Simulation summary

## stannite-type Ag2ZnGeS4
r²SCAN results
electron effective mass m*: 0.18 mₑ

## InGa$_{3}$Al$_{2}$N$_{6}$ (space group Cm, monoclinic), +1% biaxial strain in the (001) plane
PBEsol results
electron effective mass m*: 0.19 mₑ

## In2ScAlO6 (space group P-6m2)
PBE results
electron effective mass m*: 0.27 mₑ

## tin carbide (space group P6$_{3}$mc, hexagonal), +1% biaxial strain in the (0001) plane
r²SCAN results
electron effective mass m*: 0.09 mₑ

## Pb$_{2}$TiSnO$_{6}$ (space group P4mm, tetragonal)
PBE results
electron effective mass m*: 0.80 mₑ

## Y$_{2}$HfTiO$_{7}$ (space group Cm, monoclinic), at 5 GPa
r²SCAN results
remark: doubtful
electron effective mass m*: 2.62 mₑ

## HfZrSnS6 (space group P3m1)
PBE+D3(BJ) results
electron effective mass m*: 0.55 mₑ

## cubic sodium niobium oxide
PBE results
remark: doubtful
electron effective mass m*: 0.40 mₑ

## KBiZrTiO6 (space group #8)
PBE results
remark: doubtful
electron effective mass m*: 2.02 mₑ

## ordered GaP$_{0.2}$As$_{0.8}$ (space group R3m, rhombohedral), +0.5% biaxial strain in the (0001) plane
r²SCAN results
electron effective mass m*: 0.07 mₑ

## Ag$_{3}$NaS$_{2}$ (space group Ibam, orthorhombic)
PBEsol results
electron effective mass m*: 0.63 mₑ

## LaScB2O6 (space group R-3), +1.5% uniaxial strain along [11-20]
PBEsol results
remark: doubtful
electron effective mass m*: 2.66 mₑ

## Pb$_{3}$Zr$_{2}$TiO$_{9}$ (space group Amm2, orthorhombic)
PBE results
remark: doubtful
electron effective mass m*: 1.92 mₑ

## ordered Ge$_{0.1}$Si$_{0.9}$ (space group Cm, monoclinic), at 3 GPa
r²SCAN results
remark: doubtful
electron effective mass m*: 0.27 mₑ

## kappa-gallium(III) oxide (space group Pna2$_{1}$, orthorhombic)
r2SCAN+SOC results
electron effective mass m*: 0.26 mₑ
experiment: Ga2O3 (beta, monoclinic, C2/m): electron mass = 0.28 m_e

## titanium(IV) chloride (space group P2/c, monoclinic), on the lattice of HfCl4
PBE+D3(BJ) results
remark: doubtful
electron effective mass m*: 6.22 mₑ

## 2H-tin(IV) sulfide, +1.6% biaxial strain in the (0001) plane
PBE+D3(BJ) results
electron effective mass m*: 0.39 mₑ

## LiNbO3-type lithium tantalate, -1% biaxial strain in the (0001) plane
PBE results
electron effective mass m*: 1.02 mₑ

## Au$_{2}$BiAsO$_{8}$ (space group C2, monoclinic), +3% uniaxial strain along [100]
GLLB-SC results
electron effective mass m*: 1.69 mₑ

## ordered Si$_{0.5}$Ge$_{2.5}$N$_{4}$ (space group I-4, tetragonal)
TASK results
electron effective mass m*: 0.28 mₑ

## ordered InGa$_{0.5}$Al$_{0.5}$S$_{3}$ (space group R3, rhombohedral)
PBE results
electron effective mass m*: 0.09 mₑ

## LiMgAlF$_{6}$ (space group P312, trigonal)
PBEsol results
electron effective mass m*: 0.56 mₑ

## Mg$_{2}$Cd$_{4}$Se$_{3}$Te$_{3}$ (space group P3m1, trigonal)
r²SCAN results
remark: doubtful: the differences between the cells may be largely numerical noise or rounding
electron effective mass m*: 0.15 mₑ

## Ruddlesden-Popper Sr$_{2}$ZrO$_{4}$ (space group I4/mmm, tetragonal), -1.6% uniaxial strain along [001]
PBEsol results
remark: doubtful
electron effective mass m*: 0.52 mₑ

## VNbO5 (space group Pm), +1.6% biaxial strain in the (001) plane
r²SCAN results
remark: doubtful
electron effective mass m*: 1.16 mₑ

## ordered In$_{0.875}$Al$_{0.125}$P (space group P-42m, tetragonal)
PBEsol results
electron effective mass m*: 0.07 mₑ

## MoSeTe (space group Pmmn)
rev-vdW-DF2 results
remark: doubtful
electron effective mass m*: 0.78 mₑ

## Na$_{2}$Zn$_{2}$CSe (space group P4mm, tetragonal)
PBEsol results
electron effective mass m*: 0.12 mₑ

## LiSbBr$_{4}$, atomically thin sheet
PBEsol results
electron effective mass m*: 0.37 mₑ

## tungsten disulphide (space group P6$_{3}$/mmc, hexagonal)
GLLB-SC results
electron effective mass m*: 0.52 mₑ

## Na$_{2}$ZrWCl$_{6}$ (space group P-3m1, trigonal)
PBE results
electron effective mass m*: 0.10 mₑ

## Rb$_{2}$Se$_{3}$ (space group Cmc2$_{1}$, orthorhombic)
RPBE results
electron effective mass m*: 0.49 mₑ